Task: estimate the LC-ωPBE result for In3GaAs4 in P-4m2 (+0.75% biaxial strain in the (110) plane).
Answer: calculated Eg 4.9 eV
Experiment gives unstrained In3GaAs4 (alloy, F-43m) a band gap of 0.57 eV (13 K, photoluminescence).

Q: What does PBEsol on HSE06 bands + spin-orbit coupling give for TeO3 in R-3c?
A: The isotropic average of the electron mobility at T = 300 K is 100.4 cm²/(V s), the ab-plane electron mobility μe at T = 300 K is 90.57 cm²/(V s), the μe,∥c (300 K) is 120.1 cm²/(V s), the average electron mobility in the strained plane at 300 K is 90.57 cm²/(V s) and the electron mobility perpendicular to the strained plane at 300 K is 120.1 cm²/(V s).